Calculated properties

MoO$_8$V$_3$ in Immm by WC (remark: doubtful: it includes the strain energy of another functional's geometry) => formation energy -2.3 eV per atom
dicesium oxide (Cs$_2$O) in R$\bar{3}$m by SevenNet-l3i5 (machine-learned potential) => formation energy -1.0 eV per atom; vs experiment: formation enthalpy = -82.1 kcal/mol, or -1.19 eV/atom (298 K)
Mg$_2$O$_8$Pt$_3$ in R$\bar{3}$m by DFT-PBE (remark: doubtful: it includes the strain energy of another functional's geometry) => formation energy -1.2 eV per atom
NiS in Fm-3m by DFT (LDA) (remark: doubtful: it includes the strain energy of another functional's geometry) => formation energy -0.4 eV per atom; vs experiment: NiS (millerite, R3m): formation enthalpy = -82 kJ/mol, or -0.425 eV/atom (298.15 K)
Al$_4$N$_5$Y in C2/m by PET-OMat-S (machine-learned potential) => formation energy -1.2 eV per atom
ordered Sn$_{0.5}$Ge$_{0.25}$Si$_{0.25}$ in P3m1 by DFT (r2SCAN) => formation energy 0.1 eV per atom
C$_5$Hf$_2$Nb$_2$Ta in C2/m by r²SCAN+rVV10 (remark: doubtful: it includes the strain energy of another functional's geometry) => formation energy -0.9 eV per atom
mercury(II) telluride (HgTe) in F$\bar{4}$3m by PET-OMat-S+D3(BJ) (machine-learned potential) => formation energy -0.1 eV per atom; vs experiment: formation enthalpy = -32.2 kJ/mol (cubic, 298 K)
CuPt-ordered GaAs$_{0.5}$Sb$_{0.5}$ in R3m by DFT-PBE (remark: doubtful: it includes the strain energy of another functional's geometry) => formation energy -0.2 eV per atom
Hf2CN in C2/m by DFT (r2SCAN) (remark: doubtful: it includes the strain energy of another functional's geometry) => formation energy -1.6 eV per atom
Al2PAs in P-4m2 by PET-MAD-S 1.6 (machine-learned potential) => formation energy -0.7 eV per atom
calcium subnitride (Ca$_2$N) in R$\bar{3}$m by r²SCAN+D3(BJ) (remark: doubtful: it includes the strain energy of another functional's geometry) => formation energy -0.9 eV per atom
AlInO$_3$ in C2/m by PBE+D3(BJ) => formation energy -2.3 eV per atom
ordered Na$_{0.5}$Li$_{0.5}$Ta$_{0.5}$Nb$_{0.5}$O$_3$ in C2 by DFT-PBEsol => formation energy -2.6 eV per atom
ordered W$_{0.5}$Mo$_{0.5}$O$_3$ in Imma by DFT (r2SCAN) => formation energy -2.2 eV per atom
Ca2Mg2HfScGe4 in Amm2 by DFT-PBEsol => formation energy -0.6 eV per atom
Al$_{18}$Ta$_4$TiW in Cmmm by DFT-PBEsol => formation energy -0.3 eV per atom
Se$_8$Sn$_3$Zr in P$\bar{3}$m1 by r²SCAN+D3(BJ) => formation energy -0.7 eV per atom
CsCl-type ruthenium monosilicide in Pm$\bar{3}$m by WC (remark: doubtful: it includes the strain energy of another functional's geometry) => formation energy -0.7 eV per atom; vs experiment: RuSi (phase not stated): formation enthalpy = -67 kJ/mol (298 K)
LuN$_3$Sc$_2$ in Immm by DFT-PBE => formation energy -1.8 eV per atom
ordered Cs$_{0.5}$Rb$_{0.5}$TlBr$_{0.5}$Cl$_{2.5}$ in Imm2 by PW91 (remark: doubtful: it includes the strain energy of another functional's geometry) => formation energy -1.3 eV per atom
P$_2$SSe$_2$Y$_4$ in P$\bar{4}$2m by PET-MAD-S 1.6 (machine-learned potential) => formation energy -1.5 eV per atom
NiPtSi$_2$ in Pm by PET-OMat-S (machine-learned potential) => formation energy -0.6 eV per atom
karrooite (magnesium dititanate) by DFT-PBE => formation energy -3.0 eV per atom; vs experiment: formation enthalpy = -2509 kJ/mol, or -3.251 eV/atom (298 K, NIST-JANAF thermochemical tables)